How well do first-principles methods describe BaTeO3 (Pnma)?

Volume: calculated: DFT (r2SCAN) 18.92 Å³/atom | measured: 18.65 Å³/atom (diffraction)